## In1 K1 Sn1 in F-43m, no. 216
GGA-PBEsol results
longitudinal speed of sound in a polycrystal: 3.127 km/s
transverse speed of sound in a polycrystal: 1.776 km/s
elastic Debye temperature: 184.4 K

## Li1 Pd1 Sn2 in Fm-3m, no. 225
MACE-MPA-0 (machine-learned potential) results
longitudinal speed of sound in a polycrystal: 3.377 km/s
transverse speed of sound in a polycrystal: 1.321 km/s
elastic Debye temperature: 164.8 K

## NiSe (nickel selenide) in Fm-3m, no. 225, external pressure of 3 GPa
SevenNet-0 (machine-learned potential) results
longitudinal speed of sound in a polycrystal: 4.457 km/s
transverse speed of sound in a polycrystal: 1.951 km/s
elastic Debye temperature: 265.6 K

## Ba1 Bi1 Na1 O6 Ti1 in F-43m, no. 216
MACE-MPA-0 (machine-learned potential) results
longitudinal speed of sound in a polycrystal: 6.062 km/s
transverse speed of sound in a polycrystal: 3.476 km/s
elastic Debye temperature: 478.4 K

## Au2Pb in Fd-3m
PET-MAD-S 1.6 (machine-learned potential) results
longitudinal speed of sound in a polycrystal: 2.615 km/s
transverse speed of sound in a polycrystal: 0.896 km/s
elastic Debye temperature: 108.5 K
measured: Au2Pb (orthorhombic distorted Laves phase, Pbcn): Debye temperature 139.6 K (single crystal, calorimetric, specific heat)

## ZnO in F-43m
MACE-MPA-0+D3(BJ) (machine-learned potential) results
longitudinal speed of sound in a polycrystal: 5.865 km/s
transverse speed of sound in a polycrystal: 2.674 km/s
elastic Debye temperature: 390.2 K
measured: ZnO (P63mc): transverse speed of sound 2835 m/s (ceramic, microwave sintered, extrapolated to zero porosity, ultrasonic velocity), Debye temperature 414 K (calorimetric, T→0 limit from published cryogenic heat capacities); ZnO (hexagonal, point group 6mm, P63mc): longitudinal speed of sound 6400 m/s (single crystal, extensional mode)

## N8 Si5 Ti1 in F-43m, no. 216
PET-OMAD-S (machine-learned potential) results
longitudinal speed of sound in a polycrystal: 10.83 km/s
transverse speed of sound in a polycrystal: 6.142 km/s
elastic Debye temperature: 986.2 K

## δ-niobium nitride
GGA-PBEsol results
longitudinal speed of sound in a polycrystal: 7.817 km/s
transverse speed of sound in a polycrystal: 4.012 km/s
elastic Debye temperature: 610.9 K
measured: Debye temperature 363 K (calorimetric, heat capacity); NbN (hexagonal epsilon-NbN, P63/mmc): longitudinal speed of sound 8.77 km/s (ceramic, 300 K, ultrasonic interferometry), transverse speed of sound 4.91 km/s (ceramic, 300 K, ultrasonic interferometry)

## C1 In1 in Fm-3m, no. 225, in the unit cell of InN
PET-OMAD-S (machine-learned potential) results
longitudinal speed of sound in a polycrystal: 6.304 km/s
transverse speed of sound in a polycrystal: 3.502 km/s
elastic Debye temperature: 499.3 K

## Li1 Na1 O6 Ta2 in Fm-3m, no. 225, external pressure of 2.5 GPa
PET-OMat-S (machine-learned potential) results
longitudinal speed of sound in a polycrystal: 7.314 km/s
transverse speed of sound in a polycrystal: 4.064 km/s
elastic Debye temperature: 582.9 K

## Al1 Co1 Mn1 Nb1 in F-43m, no. 216
GGA-PBE results
longitudinal speed of sound in a polycrystal: 6.921 km/s
transverse speed of sound in a polycrystal: 3.902 km/s
elastic Debye temperature: 547.5 K

## Mo in Im-3m
PET-OMAD-S (machine-learned potential) results
longitudinal speed of sound in a polycrystal: 6.060 km/s
transverse speed of sound in a polycrystal: 2.981 km/s
elastic Debye temperature: 401.1 K
measured: longitudinal speed of sound 6.552 km/s (cubic, 0 K), transverse speed of sound 3.35 km/s (polycrystal, 295 K), Debye temperature 450 K (bcc)

## cubic tantalum carbide
CHGNet 0.3.0 (machine-learned potential) results
longitudinal speed of sound in a polycrystal: 4.909 km/s
transverse speed of sound in a polycrystal: 1.975 km/s
elastic Debye temperature: 297.0 K
measured: Debye temperature 459 K (NaCl type, 298 K, diffraction, X-ray Debye-Waller factors)

## Cr4 Fe1 S8 Zn1 in F-43m, no. 216
MACE-MPA-0 (machine-learned potential) results
remark: not the ground state
longitudinal speed of sound in a polycrystal: 5.341 km/s
transverse speed of sound in a polycrystal: 2.889 km/s
elastic Debye temperature: 367.0 K

## F7 Fe1 Li4 in F-43m, no. 216
SevenNet-0 (machine-learned potential) results
longitudinal speed of sound in a polycrystal: 5.226 km/s
transverse speed of sound in a polycrystal: 2.382 km/s
elastic Debye temperature: 343.8 K

## fluorite-type titanium hydride
PET-MAD-S 1.6 (machine-learned potential) results
remark: doubtful: the cell is unstable against strain in DFT
longitudinal speed of sound in a polycrystal: 6.256 km/s
transverse speed of sound in a polycrystal: 2.551 km/s
elastic Debye temperature: 444.8 K